Simulation summary

Ba₄Hf₃O₁₀ [I4/mmm] was studied in MACE-MPA-0+D3(BJ) (machine-learned potential), where its volume equals 15.5 Å³/atom. Zr₃Ti₆CN₂ [C2/m] was studied in LDA, where its volume equals 14.6 Å³/atom. In the lab, LaNi2Si (R-3m) shows a volume of 17.63 Å³/atom (293 K, diffraction). LaNi₂Si [R3̄m] was studied in PBEsol, where its volume equals 16.9 Å³/atom. When LiBiF6 (R-3) is measured, the volume is 13.55 Å³/atom (diffraction). Within r2SCAN, LiBiF₆ (lithium hexafluorobismuthate) [P312] is found to have a volume of 12.9 Å³/atom. BeCdSi2As4 [I-4] (-1.5% uniaxial strain along [001]) was studied in PBEsol, where its volume equals 21.0 Å³/atom. AuAgCu₂ [I4/mmm] was studied in PET-MAD-S 1.6 (machine-learned potential), where its volume equals 14.5 Å³/atom. Within r2SCAN, ordered Al₀.₂₅In₀.₇₅P [P4̄3m] is found to have a volume of 24.3 Å³/atom. Within r2SCAN, MoS₃ (molybdenum trisulphide) [Pbcn] (remark: doubtful) is found to have a volume of 24.9 Å³/atom. Cs3Cl2Br [P-3m1] was studied in PBEsol, where its volume equals 42.7 Å³/atom. In experiments on ZrC (Fm-3m), the volume is 12.98 Å³/atom (298 K, diffraction). Within HISS+SOC, cubic zirconium monocarbide is found to have a volume of 12.9 Å³/atom. When CaTe (Fm-3m) is measured, the volume is 31.93 Å³/atom (diffraction). rock-salt calcium telluride [Fm3̄m] was studied in PBEsol, where its volume equals 31.1 Å³/atom. Within HSE06, CaMgLaAg [P4mm] is found to have a volume of 29.4 Å³/atom. Within LDA, In2AlGaTe4 [C2] is found to have a volume of 29.8 Å³/atom. When Sn (I41/amd) is measured, the volume is 27.05 Å³/atom (diffraction). β-tin [I4₁/amd] was studied in HISS, where its volume equals 27.0 Å³/atom. Cu2HgPbS2Te2 [Fmm2] was studied in HSE06, where its volume equals 26.5 Å³/atom. Within PBEsol, L12 Ni₃Ge is found to have a volume of 11.0 Å³/atom. Within PBEsol, zinc-blende beryllium telluride is found to have a volume of 22.1 Å³/atom. Mo₆IrPt [P4/mmm] was studied in PBEsol, where its volume equals 15.0 Å³/atom. Experimentally, NbIr (P4/mmm) has a volume of 15.68 Å³/atom (diffraction). CuAu-type NbIr was studied in SevenNet-l3i5 (machine-learned potential), where its volume equals 16.2 Å³/atom. Tl₂PBi [I4̄2d] was studied in PET-OMAD-S (machine-learned potential), where its volume equals 32.9 Å³/atom. Within MS0, KAuBr2 [P63/mmc] is found to have a volume of 45.1 Å³/atom. Within AM05, In₇As₅Sb₂ [I4̄m2] is found to have a volume of 30.2 Å³/atom. CsZn₄BiAs₂ [P4/mmm] (under an applied pressure of 2 GPa) was studied in HISS+SOC, where its volume equals 24.1 Å³/atom. Cs₂MoOF₅ [I4mm] (biaxially strained by -2.4% in the (001) plane) was studied in PET-OMat-S+D3(BJ) (machine-learned potential), where its volume equals 21.3 Å³/atom. Ag₃In₂GaTe₆ [C2] was studied in LDA, where its volume equals 31.0 Å³/atom. Within PBEsol, ordered Sc₀.₈In₀.₂N [Immm] is found to have a volume of 11.4 Å³/atom. ordered KAl₀.₅Ga₀.₅Te₂ [I4̄2m] was studied in r2SCAN+D3(BJ)-ATM, where its volume equals 31.8 Å³/atom. ordered ZnAl₀.₅Ga₁.₅O₄ [R3̄m] was studied in LDA, where its volume equals 9.9 Å³/atom. TiNiAl₂ [Cmcm] was studied in PBEsol, where its volume equals 14.2 Å³/atom. Experiment gives unstrained WO3 (P21/c) a volume of 13.24 Å³/atom (diffraction). Within PBEsol, ReO3-type tungsten(VI) oxide (biaxially strained by +2.4% in the (111) plane) is found to have a volume of 14.1 Å³/atom. Within MS2, CuIn3P2Te2 [P-4m2] is found to have a volume of 27.5 Å³/atom. Within r2SCAN+D3(BJ), ordered Mg₀.₅Hg₀.₅GeAs₂ [I4̄] is found to have a volume of 24.6 Å³/atom.